[MACE-MPA-0 (machine-learned potential)] Mg4CuO5 (I4/m): volume = 10 Å3/atom
[r²SCAN] Sr2Ga2Bi (Cmmm), +3% (001) biaxial strain: volume = 30 Å3/atom
[PET-OMAD-S+D3(BJ) (machine-learned potential)] AlGa3S4Cl4 (Cm): volume = 22 Å3/atom
[SCAN] KIrS2 (P63/mmc): volume = 20 Å3/atom
[WC] Li9NTe3 (Pm-3m): volume = 17 Å3/atom
[PET-OMat-S (machine-learned potential)] ZrFe2Sn (Fm-3m): volume = 15 Å3/atom
[GGA-PBEsol] Lu5Se4P (I4/mmm): volume = 21 Å3/atom
[PET-OMAD-S (machine-learned potential)] C14 YOs2 (P63/mmc): volume = 18 Å3/atom
[GFN1-xTB (tight binding)] Bi4SnSe4 (C2/m): volume = 29 Å3/atom
[MACE-MPA-0 (machine-learned potential)] NbWCo8 (P4/m): volume = 12 Å3/atom
[rev-vdW-DF2] Nb2SSe3 (P3m1): volume = 21 Å3/atom
[GGA-PBEsol] CrHfF6 (R-3): volume = 17 Å3/atom
[r²SCAN] Pd2Si (P-62m), +1% biaxial strain in the (10-10) plane: volume = 14 Å3/atom [lab value: unstrained Pd2Si (P-62m): volume 13.94 Å³/atom (diffraction)]
[GGA-PBEsol] Ru6Cd5P (Immm): volume = 16 Å3/atom
[GGA-PBEsol] Hf3SiO (Cmcm), at 4.5 gigapascals: volume = 15 Å3/atom
[r²SCAN+D3(BJ)] AgNCO (Cmcm), at 6 gigapascals: volume = 12 Å3/atom
[CHGNet 0.3.0 (machine-learned potential)] HfFeNi6 (P4/mmm), -1% uniaxial strain parallel to [001]: volume = 12 Å3/atom
[GGA-PBEsol] Y2TaNb3Ge4 (C222): volume = 19 Å3/atom
[GGA-PBEsol] Ag2Cd3Sn (C2/m): volume = 20 Å3/atom
[r²SCAN] Ga5Al3P8 (Amm2), -2% uniaxial strain parallel to [001]: volume = 20 Å3/atom
[GGA-PBEsol] Cs3RbIr2Cl2Br10 (Pmm2), at 8 gigapascals (remark: doubtful): volume = 24 Å3/atom
[GGA-PBEsol] Co3NiIn12 (Amm2), at 6 GPa: volume = 19 Å3/atom
[LAK] CsCl-type ruthenium aluminide, +0.8% (110) biaxial strain: volume = 14 Å3/atom [lab value: unstrained RuAl (Pm-3m): volume 13.39 Å³/atom (diffraction)]
[HSE] lead dioxide (PbO2) (I41/amd): volume = 16 Å3/atom [lab value: PbO2 (P42/mnm): volume 13.88 Å³/atom (diffraction)]
[r²SCAN] Sr2AlNbO6 (Fm-3m), -1.5% biaxial strain in the (001) plane: volume = 12 Å3/atom
[r²SCAN+rVV10] InSbSe2Te (P3m1): volume = 28 Å3/atom
[GGA-PBEsol] Mg2Hg5STe6 (Cm) (remark: doubtful: two programs disagree under PBEsol): volume = 33 Å3/atom
[GGA-PBEsol] Ni6Zn2N (P4/mmm): volume = 11 Å3/atom
[PET-MAD-S 1.6 (machine-learned potential)] Cs4CdSc2Cl12 (R-3m): volume = 30 Å3/atom
[GGA-PBEsol] strontium hexaboride (SrB6) (Pm-3m): volume = 10 Å3/atom
[HSE] Nb2Mo5Co (Pmmm): volume = 16 Å3/atom
[PET-MAD-S 1.6 (machine-learned potential)] InGa3Al2As2Sb4 (P1), P1 order with 43% unlike pairs: volume = 28 Å3/atom